Computed values

[hybrid DFT (HSE06)] Be2TeSe (Pna2_1, No. 33): calculated band gap = 3.4 eV
[DFT (r2SCAN)] indium(III) selenide (Cmc2_1, No. 36): incompressibility = 24 GPa; vs experiment: In2Se3 (beta' (monoclinic, layered), C2/m): bulk modulus = 41.7 GPa (powder, synchrotron XRD in diamond anvil cell)
[DFT (r2SCAN)] TaNb3N4 (P-6), (11-20) surface: surface energy γ = 2.8 J m⁻²
[DFT (r2SCAN)] La2Cm4O11 (P21/c): crystal density = 9.52 g/cm3, energy above the convex hull of competing phases = 0 meV atom⁻¹, cohesive energy per atom = 6.42 eV atom⁻¹, N(E_F) = 0.32 per eV per atom
[DFT (r2SCAN)] NaLi3Rh2O6 (C2/m), (131) surface: WF = 4.4 eV
[DFT (r2SCAN)] Pt3ZnSi5 (C2/c, No. 15): total magnetic moment per atom = 0.0 μB per atom
[DFT (r2SCAN)] TlCaVO4 (Pnma, No. 62): formation enthalpy = -2.5 eV atom⁻¹
[DFT (r2SCAN)] Ti2Os3Si (Cmmm): G-modulus = 159 GPa, modulus of elasticity in tension = 401 GPa
[r2SCAN+rVV10] CuIn2Al2F15 (P21/c): formation enthalpy = -3.0 eV atom⁻¹
[HSEsol] BeWO4 (F-43m): volume = 20 Å³/atom
[r2SCAN+U] MgNi2O3 (Immm): total magnetic moment per atom = 0.0 μB per atom
[DFT (r2SCAN)] RuOsP (210) (Pnma, No. 62): WF = 4.8 eV